DFT results

Crystal  Symmetry  experiment  Method  Remark  Calculated band gap [eV]
Rb2(N3)I  P4/mbm  -  HSE06  -  5.32
Cs₄Mg₃F₁₀  I4/mmm  -  HSE06  -  8.66
Tm3Cu4Ge4  Immm  -  PBE  4f levels left out  0.00
Si₂P₂Se  Cmc2₁  -  r2SCAN  -  1.76
shortite Na₂Ca₂(CO₃)₃  -  optical gap = 6.05 eV (powder, UV cutoff edge in diffuse reflectance)  HSE06  -  6.66
KMoCl₄  C2  -  rev-vdW-DF2  -  0.85
CaCO3  P212121  -  HSE06  -  7.09
Cd₃TeSe₂I₄  Pm  -  HSE06  -  1.68
Tl₂Ag₂SiS₄  Fddd  -  DD-r²SCANH with spin-orbit coupling  -  2.28
SbCl3  Pnma  -  DD-RSH-CAM with spin-orbit coupling  -  5.62
Cs₃CuAu₂Sb₂  C2/m  -  HSE06  -  1.78
TlInCl₂  P2₁  -  HSE06  -  2.49
Na₂TiF₆  P321  -  r2SCAN  -  5.53
PBr₄  R3̄m  -  r²SCAN+D4  -  1.81
K₂Ag₂F₅  P2₁/m  -  r2SCAN  -  0.00
Li₂CaTiO₄  I4̄2m  -  HSE06  -  6.25
K₃Ni₂PdF₉  P4/mmm  -  r²SCAN+U  -  1.63
SmIn₄Te₅  R3̄m  -  r2SCAN  4f levels left out  0.00
Li₄CdO₃  Cm  -  r2SCAN  -  2.55
BiSb₂O₄Cl  P4/mmm  -  r²SCAN+rVV10  -  1.19
Li₃AlP₂  Ibam  Li3AlP2 (orthorhombic, Cmce): band gap = 2.75 eV (approximate value)  DD-r²SCANH  -  2.57
double perovskite Ca₂MnReO₆  -  -  r2SCAN  -  0.22
Cd₂SiTe₄  P4̄2m  -  HSEsol  -  1.74
Ba3Bi2CrO3  P-6m2  -  r2SCAN  -  0.00